Task: estimate the GGA-PBE result for ordered Si₀.₅Sn₀.₅ [C2/c] (under biaxial strain of -0.5% in the (001) plane).
Answer: lattice constant a 8.537 Å, lattice constant b 8.533 Å, lattice constant c 7.298 Å, density 4.470 g/cm³, mean distance to the nearest neighbour 2.501 Å and shortest distance from Si to its first shell of neighbours 2.381 Å

Q: What does EAM (force field) give for Mg3PdCu8 [P-4m2]?
A: The shear modulus (Hill average) is 36.83 GPa, the Young's modulus (Hill average) is 100.1 GPa, the elastic constant C11 is 171.3 GPa, the elastic constant C12 is 82.47 GPa, the elastic constant C13 is 100.1 GPa and the elastic constant C33 is 155.6 GPa.

Task: estimate the HSE06@PBE result for In2GaAl3P2N4 [P1] (+3.6% biaxial strain in the (001) plane).
Answer: calculated band gap 1.78 eV

Task: estimate the rigid-ion Morse (force field) result for cassiterite (SnO₂) (remark: without LO-TO splitting).
Answer: top optical phonon 857 cm⁻¹
In the lab, SnO2 (P42/mnm) shows a highest zone-centre phonon of 776 cm⁻¹ (rutile, B2g Raman).

Task: estimate the GFN1-xTB (tight binding) result for 2H-WSe₂ [P6₃/mmc] (-3.6% [0001] uniaxial strain, lateral dimensions fixed) (remark: without LO-TO splitting).
Answer: top optical phonon 315 cm⁻¹
As measured, unstrained WSe2 (P63/mmc) has a highest zone-centre phonon of 310 cm⁻¹ (resonant Raman scattering).

Q: What does GGA-PBEsol give for MnCoNi₂B₂ [Fmm2]?
A: The density of states within about 0.2 eV of the Fermi level is 0.843 states/eV per atom, the spin polarisation near the Fermi level is -10.40 % and the largest spin moment on one atom is 1.773 μB.

Q: What does r²SCAN give for YLuSi₂O₇ [C2/m]?
A: The lattice constant a is 10.47 Å, the lattice constant b is 8.912 Å, the lattice constant c is 6.830 Å, the density is 5.088 g/cm³, the mean distance to the nearest neighbour is 1.737 Å and the β of the conventional cell is 117.8 °.

Task: estimate the r²SCAN result for Mg₂N₂O₇ [C2/m].
Answer: calculated band gap 0.64 eV

Q: What does r²SCAN give for a 2D slab of Mn₂PAsS₆?
A: The net moment is 0.80 μB per atom.

Q: What does r²SCAN give for β1-Ni₃Si (remark: doubtful)?
A: The density of states within about 0.2 eV of the Fermi level is 0.463 states/eV per atom.

Q: What does GGA-PBE give for SnGe₂SiO₈ [P3] (at 15 GPa)?
A: The volume is 15.1 Å³ per atom.

Task: estimate the GGA-PBE result for ordered CdSe₀.₅Te₀.₅ [R3m] (under biaxial strain of -1% in the (0001) plane) (remark: without LO-TO splitting).
Answer: top optical phonon 164 cm⁻¹

Q: What does GGA-PBEsol give for Tl₃SbTe₃ [R3m]?
A: The volume is 33.3 Å³ per atom.

Q: What does PET-MAD-S 1.6 (machine-learned potential) give for ordered Ta₀.₅Nb₀.₅P [P4/mmm]?
A: The elastic constant C11 is 207.8 GPa, the elastic constant C12 is 232.6 GPa, the elastic constant C13 is 75.51 GPa, the elastic constant C33 is 366.2 GPa and the elastic constant C44 is -7.39 GPa.

Q: What does GGA-PBEsol give for YVO3 [Imma] (-2% uniaxial strain along [010])?
A: The volume is 10.9 Å³ per atom.
In experiments on unstrained YVO3 (Pnma), the volume is 11.14 Å³/atom (diffraction).

Q: What does PET-OMAD-S (machine-learned potential) give for cubic RuSe₂?
A: The lowest optical phonon at the zone centre (negative if imaginary) is 131.4 cm⁻¹.